Calculated properties

crystal, symmetry, system, method, remark, result, experiment
monoclinic C₆Cl₆, No. 14, -, r2SCAN+D4, -, electron effective mass m* 0.87 mₑ, -
SrGa2As2, R-3m, -, DFT-LDA, -, average volume per atom 24 Å^3/atom, -
monoclinic ScInC₃N₆, No. 8, -, hybrid DFT (HSE06), -, strong-absorption onset (α = 10 μm⁻¹) 3.695 eV; R(589 nm) 15.48 %; RI at 589 nm 2.298; 589 nm extinction coefficient 0.000; RI at 193 nm 1.852; 193 nm extinction coefficient 1.111, -
tetragonal Zn₇CuO₈, No. 123, +2% equibiaxial strain in (110), SevenNet-l3i5 (machine-learned potential), -, average volume per atom 10 Å^3/atom, -
trigonal BaMoBiO₆, No. 149, -, PET-OMat-S (machine-learned potential), -, Hill-averaged shear modulus G_H 24.83 GPa; aggregate Young's modulus Y (VRH) 66.70 GPa; elastic tensor component C11 142.9 GPa; elastic tensor component C12 93.40 GPa; elastic tensor component C13 41.03 GPa; elastic tensor component C33 71.59 GPa, -
tetragonal Hf₅MoCo₄, No. 123, "+4.5% shear, axes [100] and [001]", r2SCAN+rVV10, -, DOS within ~0.2 eV of E_F 0.576 states/eV per atom; spin polarization near E_F 31.32 %; largest local magnetic moment (spin contribution) 1.415 μB, -
monoclinic AlCu₅, No. 10, -, EAM (force field), doubtful: it relaxed to a cell whose proportions differ from the given one's by over 8%, compression modulus 88 GPa, -
Co2Pt3, C2/m, -, DFT (r2SCAN), -, magnetic moment per atom 1.0 Bohr magnetons per atom, -
trigonal B₃AlNAs₃, No. 156, -, DFT (PBEsol), -, average volume per atom 13 Å^3/atom, -
tetragonal Cu₃NS₄, No. 121, -, DFT (PBEsol), -, DOS within ~0.2 eV of E_F 0.331 states/eV per atom, -
hexagonal Hf₂TaB₆, No. 191, -, WC, -, DOS within ~0.2 eV of E_F 0.189 states/eV per atom, -
trigonal Cs₂LiRhF₆, No. 164, -, DFT (r2SCAN), -, average volume per atom 17 Å^3/atom, -
double perovskite Ba2YSbO6, Fm-3m, -, SCAN+rVV10, -, electron effective mass m* 0.42 mₑ, -
orthorhombic C₆H₁₈AlCl₃N₂, No. 62, +2% uniaxial deformation along [100], HSE06+D3, -, average volume per atom 10 Å^3/atom, "unstrained C6H18AlCl3N2 (Pnma): volume = 10.38 Å³/atom (203 K, diffraction)"
tetragonal Pt₅CuP, No. 123, -, DFT (r2SCAN), -, lattice parameter along the a axis 3.874 Å; unit cell dimension c 6.933 Å; ρ_calc 17.08 g/cc; mean NN distance 2.515 Å; d_min(Cu–first shell) 2.739 Å; longest Cu–neighbour distance in the first coordination sphere 2.788 Å, -
monoclinic ZrTiPd₂Si₄, No. 6, -, DFT (PBEsol), -, average volume per atom 15 Å^3/atom, -
tetragonal V₃Co₂Pt, No. 123, -, rSCAN, -, E_f -0.2 eV/atom, -
Pb3CdSe4, I4/mmm, -, DFT (PBEsol), doubtful: two programs disagree under PBEsol, 589 nm extinction coefficient 3.107, -
hexagonal AmCl₃, No. 176, -, DFT (r2SCAN), -, E_f -2.3 eV/atom, "formation enthalpy = -977.8 kJ/mol, or -2.534 eV/atom (298.15 K)"
tetragonal Hf₃Ru₂Ni, No. 123, -, DFT (PBEsol), -, average volume per atom 16 Å^3/atom, -
tetragonal Sr₂AgAuBi₂, No. 115, -2% uniaxial deformation along [100], PET-OMat-S (machine-learned potential), -, strain energy 1.839 meV atom⁻¹; axial stress under uniaxial loading (tensile positive) -0.979 GPa, -
orthorhombic Ge₇C, No. 25, -, LAK, -, DOS within ~0.2 eV of E_F 0.033 states/eV per atom, -
orthorhombic ordered Ge₂.₅Si₀.₅C₂, No. 44, at 6 GPa, DFT (r2SCAN), -, DOS within ~0.2 eV of E_F 0.222 states/eV per atom, -
PtNi7, P-6m2, -, hybrid DFT (HSE06), doubtful: the cell isn't fully relaxed, magnetic moment per atom 0.8 Bohr magnetons per atom, -